Calculated properties

As measured, WNiSr2O6 (I4/m) has a volume of 12.22 Å³/atom (diffraction). We ran DFT (PBEsol) on cubic WNiSr2O6 (space group Fm-3m) and found that its mean atomic volume is 12.1 A^3/atom. We ran PET-OMat-S (machine-learned potential) on NaAgGa2S4 (space group C2/m) (at 1 GPa) and found that its mean atomic volume is 18.5 A^3/atom. When orthorhombic CuScOTe (space group Pmm2) (biaxially strained by +2% in the (001) plane) is calculated with DFT (PBEsol), the mean atomic volume is 18.1 A^3/atom. We ran PW91 on AgScBi2O7 (space group I-4m2) (at 2.5 GPa) and found that its mean atomic volume is 15.6 A^3/atom. When cubic SnZn4SiO8 (space group F-43m) is calculated with PBE+D3(BJ), the mean atomic volume is 10.8 A^3/atom. When trigonal ordered HgS0.5Se0.5 (space group P3m1) (biaxially strained by -2.4% in the (0001) plane) is calculated with LAK, the mean atomic volume is 28.7 A^3/atom. When orthorhombic Co5RuTaTi (space group Pmm2) (biaxially strained by -1% in the (100) plane) is calculated with DFT (PBEsol), the mean atomic volume is 11.6 A^3/atom. We ran EAM (force field) on orthorhombic NiCo5Fe6 (space group Cmmm) and found that its mean atomic volume is 11.4 A^3/atom. When In6PAs5 (space group Pm) is calculated with PBE+D4, the mean atomic volume is 28.3 A^3/atom. We ran DFT (PBE) on MnCo7 (space group Cmm2) (+1% uniaxial strain along [100]) and found that its mean atomic volume is 11.1 A^3/atom. When monoclinic SnWGe2O8 (space group P2/m) is calculated with SevenNet-0 (machine-learned potential), the mean atomic volume is 11.1 A^3/atom. We ran DFT (PBEsol) on monoclinic V2CdZnO7 (space group C2) (ordered C2 structure with 33% unlike-atom pairs) and found that its mean atomic volume is 13.1 A^3/atom.